Simulation summary

At the WC level, Ga₂PAs in Cm (uniaxial [100] strain of +1.5%) shows an average volume per atom of 22.0 Å^3/atom. According to DFT (PBE), ZrTiO₄ (zirconium titanate) in Cmmm (uniaxial [001] strain of -0.75%) has an average volume per atom of 11.8 Å^3/atom. According to PET-OMat-S (machine-learned potential), Ni₃Cu₃In₂ in R3m (under 3 GPa pressure) has an average volume per atom of 13.3 Å^3/atom. In the lab, unstrained ZrN (Fm-3m) shows a volume of 11.99 Å³/atom (diffraction). According to PW91, B1 zirconium(III) nitride (uniaxial [001] strain of +1%) has an average volume per atom of 12.3 Å^3/atom. At the PET-OMat-S (machine-learned potential) level, Mo₂TiN₃ in P6̄m2 shows an average volume per atom of 10.0 Å^3/atom. According to MACE-MPA-0 (machine-learned potential), FeCoNi in P3m1 (-2% uniaxial strain along [0001]) has an average volume per atom of 11.2 Å^3/atom. According to DFT (PBE), GeSi3O8 in Cmmm has an average volume per atom of 8.4 Å^3/atom. At the DFT (PBE) level, ZrTi₂N₃ in Immm (under biaxial strain of +1% in the (010) plane) shows an average volume per atom of 10.7 Å^3/atom. According to vdW-DF, RbAgGeF₆ in P3m1 (remark: doubtful: it relaxed to a cell whose proportions differ from the given one's by over 8%) has an average volume per atom of 16.3 Å^3/atom. According to DFT (PBE), PtRh2Al3 in Cmmm has an average volume per atom of 13.9 Å^3/atom. According to MACE-MPA-0 (machine-learned potential), CdZn₃Se₃Te in Cm (uniaxial [010] strain of -2.4%) has an average volume per atom of 26.5 Å^3/atom. According to DFT (PBE), CaCuOS in Pmmm (under 5 GPa pressure) has an average volume per atom of 15.7 Å^3/atom. According to DFT (PBE), La₄AgHgCu₂Sb₈ in I4̄2m has an average volume per atom of 26.4 Å^3/atom. At the MACE-MPA-0 (machine-learned potential) level, Hg6S3Se2Te in P3m1 shows an average volume per atom of 30.0 Å^3/atom. In the lab, unstrained Ta3AlC2 (P63/mmc) shows a volume of 13.32 Å³/atom (293 K, diffraction). According to DFT (r2SCAN), Ta3AlC2 in P63/mmc (-2.4% biaxial strain in the (10-10) plane) has an average volume per atom of 12.8 Å^3/atom. At the PET-OMat-S (machine-learned potential) level, AuAg3 in P63/mmc shows an average volume per atom of 17.9 Å^3/atom. At the DFT (PBE) level, Ge₇Si in Amm2 shows an average volume per atom of 23.5 Å^3/atom. According to DFT (PBEsol), ScIn₂GaN₄ in Cm (under 5 GPa pressure) has an average volume per atom of 13.6 Å^3/atom. At the DFT (PBE) level, GeSi₃ in P3m1 (under biaxial strain of +1.2% in the (0001) plane) shows an average volume per atom of 21.6 Å^3/atom. According to DFT (PBEsol), CuGaCr₂Se₆ in R3 has an average volume per atom of 19.2 Å^3/atom. In the lab, FePt (P4/mmm) shows a volume of 13.80 Å³/atom (diffraction). According to DFT-LDA, FePt (iron platinum) in Pm3̄m (remark: not the ground state) has an average volume per atom of 13.3 Å^3/atom. According to DFT (PBEsol), Sr2HfNbO6 in I4/m has an average volume per atom of 13.2 Å^3/atom. At the optB88-vdW level, TiSTe in P-3m1 shows an average volume per atom of 24.5 Å^3/atom. At the DFT (r2SCAN) level, Fe₂Co₃Ni₃ in P4mm shows an average volume per atom of 10.9 Å^3/atom. At the rVV10 level, SnGe₇Se₈ in Cm shows an average volume per atom of 25.5 Å^3/atom. At the vdW-DF-C09 level, AgCuIn₄ in I422 (uniaxial [001] strain of +3%) shows an average volume per atom of 20.9 Å^3/atom. As measured, AlSb (F-43m) has a volume of 28.86 Å³/atom (diffraction). At the DFT (PBE) level, wurtzite AlSb in P63mc shows an average volume per atom of 30.2 Å^3/atom. According to PET-OMat-S (machine-learned potential), TaNbAsP in Imm2 (+1.6% uniaxial strain along [010]) has an average volume per atom of 16.9 Å^3/atom. According to DFT (PBEsol), TiMoRu₆ in P6̄m2 (under biaxial strain of +1.6% in the (112̄0) plane) has an average volume per atom of 14.0 Å^3/atom. At the DFT (PBEsol) level, SrHfZn₆Ge₃ in P6̄ shows an average volume per atom of 17.5 Å^3/atom. At the PBEsol+D3(BJ) level, As₃Sb in Pm (uniaxial [001] strain of -1.6%) shows an average volume per atom of 22.2 Å^3/atom. At the DFT (PBE) level, FeCo3 in P-3m1 (P-3m1 order with 25% unlike pairs) shows an average volume per atom of 11.1 Å^3/atom.